Re in Fm-3m | DFT-PBEsol | electron-phonon coupling strength λ: 0.852 | electron mean free path λ (300 K): 4.442 nm [experiment: Re (phase not stated): electron–phonon coupling constant = 0.46 (by McMillan's formula, from Tc and Debye temperature, mu* = 0.13)]
B2AsSb in R3m, [0001] axis strained by +1.5%, remaining dimensions unchanged | mBJ | hole conductivity effective mass (directional harmonic mean): 0.247 mₑ
CuAu3 in Pm-3m | DFT-r2SCAN | mean atomic volume: 16.1 Å³ per atom [experiment: volume = 15.76 Å³/atom (diffraction)]
NbTi3C4 in Pm-3m | DFT-PBEsol | mean density of states in a window of roughly ±0.4 eV centred on E_F: 0.248 states/eV per atom | isotropic shear modulus μ (Hill approximation): 203.5 GPa | polycrystalline Young's modulus (Hill): 492.7 GPa | maximum zone-centre phonon frequency ω_max of the modelled cell: 634.1 1/cm | ν_VRH: 0.211 | speed of sound (longitudinal, polycrystalline): 9.790 km/s [experiment: Ti0.75Nb0.25C (alloy, Fm-3m): Young's modulus = 497 GPa (nanoindentation)]